Compound & Space group & measured & Theory & Volume [Å³/atom] \\
\hline
B2 FeCo & - & volume 11.66 Å³/atom (diffraction) & r²SCAN & 11.4 \\
Ho2GaSe & #63 & - & r²SCAN & 23.2 \\